When HfZrO4 (P21/m) (-1% uniaxial strain along [100]) is calculated with PBEsol, the computed minimum vertical band gap is 4.202 eV. In experiments on unstrained FeS (hexagonal troilite, P-62c), the band gap is 0.04 eV. We ran LDA on ferrous sulfide (FeS) (Cmme, orthorhombic) (fixed FeSe cell) and found that its computed band gap is 0.00 eV.